{"compound": "Li2AuGa", "space_group": "F-43m, no. 216", "method": "r²SCAN", "volume [Å³ per atom]": 14.7, "experiment": "volume 14.81 Å³/atom (diffraction)"}
{"compound": "SnO2", "space_group": "C2221, no. 20", "method": "r²SCAN", "calculated band gap [eV]": 2.81, "experiment": "SnO2 (rutile, P42/mnm): band gap 3.59 eV (direct forbidden)"}
{"compound": "SnGeSi4N8", "space_group": "Pm, no. 6", "system": "(001) in-plane biaxial strain of -0.5%", "method": "HSE06@PBE", "calculated smallest direct gap [eV]": 4.200}
{"compound": "ordered Sn1.5Ge1.5N4", "space_group": "R3, no. 146", "system": "(0001) in-plane biaxial strain of -1.6%", "method": "PBEsol", "calculated smallest direct gap [eV]": 0.878}
{"compound": "InGa3Al2N6", "space_group": "R3", "system": "+3% biaxial strain in the (0001) plane, other dimensions held", "method": "PBEsol", "mean distance to the nearest neighbour [Å]": 1.967, "shortest distance from Ga to its first shell of neighbours [Å]": 1.981, "longest distance from Ga to its first shell of neighbours [Å]": 2.041}
{"compound": "Cd5SSe2Te2", "space_group": "R3m, no. 160", "method": "PET-OMat-S (machine-learned potential)", "lowest optical phonon at the zone centre (negative if imaginary) [cm⁻¹]": -75.34}
{"compound": "NbAlC2", "space_group": "P3m1, no. 156", "method": "PBE", "energy of formation [eV per atom]": -0.02}
{"compound": "Ga2NP", "space_group": "P3m1, no. 156", "method": "WC", "volume [Å³ per atom]": 15.8}
{"compound": "ordered Mg0.25Zn0.75S", "space_group": "P3m1, no. 156", "system": "(0001) in-plane biaxial strain of +1.5%", "method": "HSE06", "calculated band gap [eV]": 3.50, "experiment": "Mg0.25Zn0.75S (alloy, P63mc): band gap 3.95 eV (film, 300 K, optical transmission)"}
{"compound": "BSbO4", "space_group": "I41/amd", "method": "SevenNet-l3i5 (machine-learned potential)", "lowest optical phonon at the zone centre (negative if imaginary) [cm⁻¹]": 167.2}
{"compound": "ordered KCl0.8I0.2", "space_group": "R-3m, no. 166", "method": "PBEsol", "volume [Å³ per atom]": 32.7}
{"compound": "ordered In0.5Ga0.5S", "space_group": "P-6m2, no. 187", "system": "-2.25% [1-100] uniaxial strain, lateral dimensions fixed", "method": "PBE+D3(BJ)", "mean distance to the nearest neighbour [Å]": 2.428, "shortest distance from S to its first shell of neighbours [Å]": 2.369, "longest distance from S to its first shell of neighbours [Å]": 2.491}